Ru4Ni5 (I4/mmm) (on the lattice of Ru4Ir5) was studied in LDA, where its density of states N(E) averaged over approximately E_F ± 0.2 eV equals 1.806 states/eV per atom and its largest local spin magnetic moment μ_spin equals 0.001 μB. beta-beryllium nitride (+1.5% biaxial strain in the (0001) plane) was studied in DD-r2SCANH, where its computed band gap equals 5.6 eV. Measurements on Be3N2 (Ia-3) find a band gap of 3.8 eV (film, ellipsometry). tetragonal NbPd (P4/nmm, #129) was studied in HSE06, where its ΔH_f equals -0.4 eV/atom. rhombohedral Al2Ga2N7Sc3 (R3m, #160) was studied in r2SCAN0, where its computed minimum direct band gap equals 3.488 eV. Within SevenNet-l3i5 (machine-learned potential), cubic Mg7Pt (Fm-3m, #225) is found to have a Hill shear modulus of 14.32 GPa, a polycrystalline Young's modulus (Hill) of 39.70 GPa, an elastic modulus C11 of 71.55 GPa, an elastic modulus C12 of 51.49 GPa, an elastic modulus C44 of 18.18 GPa and a Poisson's ratio (Voigt–Reuss–Hill average) of 0.386. trigonal Fe3LaO9Sr2 (P-3m1, #164) (+1% biaxial strain in the (0001) plane) was studied in HSE06, where its largest local spin magnetic moment μ_spin equals 3.898 μB. Experiment gives unstrained Fe3LaO9Sr2 (P-3c1) an ordered moment of 3.28 μB (for Fe, 5 K, neutron powder diffraction). Within v2-sregTM, monoclinic MoS2Se4Sn2 (C2/m, #12) is found to have a net spin moment of 0.2 Bohr magnetons per atom. tetragonal NO2PbTa (P4/mmm, #123) was studied in CHGNet 0.3.0 (machine-learned potential), where its atomic volume equals 14 Å³ per atom. Within WC, half-Heusler NiSbY is found to have an atomic volume of 21 Å³ per atom. Measurements on it find a volume of 20.96 Å³/atom (diffraction). Within r2SCAN+D3(BJ), CaS2C2O6F6 (R-3) (+2.4% biaxial strain in the (0001) plane, other dimensions held) is found to have a computed minimum direct band gap of 7.467 eV. In3GaAl2As5P (Cm) was studied in LAK, where its atomic volume equals 26 Å³ per atom. Within AM05, orthorhombic KCO2H (Cmcm, #63) (-1% biaxial strain in the (100) plane) is found to have a computed minimum direct band gap of 4.401 eV. Within mBEEF, triclinic Ge3PbSi4Y6 (P1, #1) (-4.5% biaxial strain in the (001) plane, other dimensions held) is found to have a computed band gap of 0.0 eV. Within rev-vdW-DF2, hexagonal PtSSe (P63mc, #186) (remark: doubtful: the gap is so narrow that the bands may be inverted) is found to have a m_e* of 0.22 m0. Within revPBE0, rock-salt lanthanum nitride (at 3 GPa) is found to have a computed minimum direct band gap of 1.414 eV. Within MS0, Ni8Sn3 (C2/m) (remark: doubtful: it includes the strain energy of another functional's geometry) is found to have a ΔH_f of -0.1 eV/atom.